| formula | space group | functional | remark | ratio of bulk to shear moduli (K/G) | longitudinal wave speed c$_{L}$ [km s⁻¹] | v$_{t}$ [km s⁻¹] | mean acoustic wave velocity [km s⁻¹] | T$_{D}$ [K] | minimum lattice thermal conductivity [W/(m·K)] | experiment |
|---|---|---|---|---|---|---|---|---|---|---|
| NaSm3GeS7 | P63 | r²SCAN | - | 1.93 | 4.82 | 2.67 | 2.98 | 318 | 0.73 | - |
| Cr$_{3}$Se$_{3}$S | Cm | r²SCAN | metallic, and in good metals electrons carry most of the heat | 1.94 | 4.85 | 2.68 | 2.99 | 331 | 0.79 | - |
| KCoO$_{2}$ | P4/nmm | r2SCAN+U | - | 3.76 | 5.21 | 2.31 | 2.61 | 320 | 0.93 | - |
| Ba4CaB3N6 | Im-3m | r²SCAN | metallic, and in good metals electrons carry most of the heat | 2.92 | 4.83 | 2.34 | 2.63 | 301 | 0.78 | - |
| MgMn2Si4O12 | C2 | r2SCAN+U | - | 1.88 | 8.18 | 4.57 | 5.08 | 683 | 2.0 | - |
| MnSbO | P4/nmm | r2SCAN+rVV10 | metallic, and in good metals electrons carry most of the heat | 2.41 | 4.26 | 2.20 | 2.46 | 273 | 0.67 | - |
| Sc$_{6}$Mg$_{5}$In | Cmmm | r²SCAN | metallic, and in good metals electrons carry most of the heat | 1.62 | 5.75 | 3.34 | 3.71 | 389 | 0.86 | - |
| YbRu$_{2}$P$_{2}$ | I4/mmm | r²SCAN | metallic, and in good metals electrons carry most of the heat | 1.44 | 5.45 | 3.27 | 3.62 | 431 | 1.1 | - |
| CoRuIr$_{2}$ | P4/mmm | r²SCAN | metallic, and in good metals electrons carry most of the heat | 1.61 | 5.77 | 3.36 | 3.73 | 469 | 1.2 | - |
| Sc$_{5}$Bi$_{3}$ | P6$_{3}$/mcm | r²SCAN | metallic, and in good metals electrons carry most of the heat | 1.92 | 4.06 | 2.26 | 2.51 | 258 | 0.57 | - |
| Hf$_{2}$Mn$_{3}$Fe | R-3m | r²SCAN | metallic, and in good metals electrons carry most of the heat | 1.37 | 4.46 | 2.71 | 2.99 | 359 | 0.89 | - |
| GdPdSb$_{2}$ | P4/nmm | r²SCAN | metallic, and in good metals electrons carry most of the heat | 2.33 | 3.58 | 1.87 | 2.09 | 216 | 0.49 | - |
| Cd(NO$_{3}$)$_{2}$·4H$_{2}$O | Fdd2 | r2SCAN+rVV10 | - | 2.29 | 4.04 | 2.12 | 2.37 | 338 | 1.1 | - |
| CaYSc$_{2}$Se$_{4}$ | P2/m | r²SCAN | metallic, and in good metals electrons carry most of the heat | 1.73 | 5.24 | 2.99 | 3.32 | 351 | 0.79 | - |
| pyrochlore manganese pyroantimonate | - | r2SCAN+U | - | 1.79 | 7.18 | 4.07 | 4.52 | 589 | 1.6 | - |
| Hf$_{3}$Fe$_{2}$Pd | P4/mmm | r²SCAN | metallic, and in good metals electrons carry most of the heat | 2.55 | 4.30 | 2.18 | 2.44 | 285 | 0.74 | - |
| Sc$_{2}$Mn$_{3}$Ni | P6$_{3}$/mmc | r²SCAN | metallic, and in good metals electrons carry most of the heat | 1.35 | 5.40 | 3.30 | 3.64 | 431 | 1.1 | - |
| Ca$_{3}$Au$_{5}$ | P-62m | r²SCAN | metallic, and in good metals electrons carry most of the heat | 2.56 | 3.20 | 1.62 | 1.82 | 191 | 0.45 | - |
| LaRuRh$_{2}$Ga$_{4}$ | R-3m | r²SCAN | metallic, and in good metals electrons carry most of the heat | 2.05 | 4.88 | 2.65 | 2.96 | 341 | 0.85 | - |
| Sr2Pd3In6 | P-62m | r²SCAN | metallic, and in good metals electrons carry most of the heat | 2.81 | 3.56 | 1.75 | 1.96 | 200 | 0.46 | - |
| MgAl$_{6}$O$_{10}$ | Cm | r²SCAN | - | 1.84 | 9.92 | 5.57 | 6.19 | 876 | 2.6 | - |
| ZrW2O8 | Pmn21 | r²SCAN | - | 2.78 | 4.78 | 2.36 | 2.65 | 300 | 0.77 | ZrW2O8 (P213): Debye temperature 311 K (calorimetric, low-temperature heat capacity) |
| Cu$_{2}$MnTiS$_{4}$ | I-42m | r²SCAN | - | 3.77 | 5.24 | 2.32 | 2.62 | 291 | 0.77 | - |
| TiRhPdAu | Pmmm | r²SCAN | metallic, and in good metals electrons carry most of the heat | 2.13 | 5.22 | 2.80 | 3.13 | 377 | 0.99 | - |